Simulation summary

According to HSE, Hf4N4SO (Cm) has a computed smallest direct gap of 4.313 eV. At the GW (G₀W₀@PBE) level, ordered Sn0.2Si0.8C (P3m1, No. 156) (+0.8% (0001) biaxial strain) shows a computed smallest direct gap of 3.078 eV. According to r²SCAN, ordered Cd0.5Zn0.5Hf2O5 (Amm2, No. 38) has a computed smallest direct gap of 4.177 eV. At the WC level, ZnO shows a computed smallest direct gap of 0.703 eV. When ZnO (P63mc) is measured, the band gap is 3.2 eV (wurtzite). According to DFT-LDA, CaMgAsI (Pmm2, No. 25) (+2% (001) biaxial strain) has a computed smallest direct gap of 1.220 eV. At the PBE0@PBE level, Rb6PbO5 (I4mm, No. 107) shows a computed smallest direct gap of 3.167 eV. At the GGA-PBEsol level, Al2SiO5 (Pnnm, No. 58) (under uniaxial strain of +3% in the [001] direction) shows a computed smallest direct gap of 4.709 eV. In experiments on unstrained Al2SiO5 (andalusite, Pnnm), the band gap is 9.2 eV (300 K, normal-incidence specular reflectance). According to HSE, wurtzite InAs (P63mc) has a computed smallest direct gap of 0.420 eV. In experiments on InAs (wurtzite, P63mc), the band gap is 0.44 eV (nanostructure, 300 K, polarized photocurrent spectroscopy). At the HSE06@PBE level, SnCSi2O8 (C2, No. 5) (+1.5% (010) biaxial strain) shows a computed smallest direct gap of 4.736 eV. According to DFT-LDA, Al3GaO6 (Cm) (+4.5% biaxial strain in the (010) plane) has a computed smallest direct gap of 3.160 eV. Measurements on Al3GaO6 (alloy, R-3c) find a band gap of 7.88 eV (film, XPS energy-loss onset). At the r²SCAN level, cubic Na2S (under biaxial strain of +1.6% in the (001) plane, other dimensions fixed) shows a computed smallest direct gap of 3.026 eV. According to HSE, SrPbZr2O6 (Pmm2, No. 25) (-1.6% (010) biaxial strain) has a computed smallest direct gap of 4.859 eV. At the PBEsol0 level, Pb2SeTe (R-3m) (+0.5% biaxial strain in the (0001) plane) shows a computed smallest direct gap of 1.540 eV. When unstrained PbSe0.5Te0.5 (alloy, Fm-3m) is measured, the band gap is 0.3 eV (300 K, optical gap). According to GGA-PBEsol, Li2PbGeS4 (I-4, No. 82) (at the lattice parameters of Li2PbGeSe4) has a computed smallest direct gap of 1.814 eV. At the HSE06@PBE level, GeSiN2O (Cm, No. 8) (under uniaxial strain of -1% in the [100] direction) shows a computed smallest direct gap of 4.948 eV. At the HSE06+D3(BJ) level, Mg2CdHg3O6 (R3) (+1% biaxial strain in the (0001) plane) shows a computed smallest direct gap of 0.699 eV. According to HSE, ordered Cd0.5Hg0.5Te (P3m1, No. 156) (-1% (0001) biaxial strain) has a computed smallest direct gap of 0.419 eV. At the HSE level, LiGaS2 (P-3m1) shows a computed smallest direct gap of 2.976 eV. In experiments on LiGaS2 (orthorhombic Pna21), the band gap is 4.15 eV (single crystal, optical absorption). According to GGA-PBEsol, wurtzite AlAs (P6_3mc, No. 186) has a computed smallest direct gap of 1.684 eV. Measurements on AlAs (F-43m) find a smallest direct gap of 3.0 eV (300 K). According to HSE06@PBE, α-Al2O3 (R-3c, No. 167) (at 7.5 GPa) has a computed smallest direct gap of 8.354 eV. In the lab, Al2O3 (R-3c) at ambient pressure shows a band gap of 8.8 eV. According to HSE, wurtzite Si0.5Ge0.5 has a computed smallest direct gap of 1.116 eV. According to WC, ordered Al0.5InGa0.5O3 (R3, No. 146) (at the lattice parameters of ScIn2GaO6) has a computed smallest direct gap of 1.764 eV. At the GW (G₀W₀@PBE) level, SrMgSe2 (P4/mmm, No. 123) shows a computed smallest direct gap of 1.666 eV. At the GW (G₀W₀@PBEsol) level, c-BP (+1.5% (001) biaxial strain) shows a computed smallest direct gap of 4.044 eV. In experiments on BP (F-43m), the smallest direct gap is 4.25 eV (film, photo- and electroreflectance).